Simulation summary

DFT-LDA gives cubic BaSrTiSnO<sub>6</sub> (No. 216) (ε<sub>biax</sub> = -4.5% in the (001) plane) a volume of 11.8 Å³/atom.
DFT-LDA predicts that cubic BZO (No. 221) has a volume of 14.3 Å³/atom. In experiments on BaZrO3 (Pm-3m), the volume is 14.73 Å³/atom (diffraction).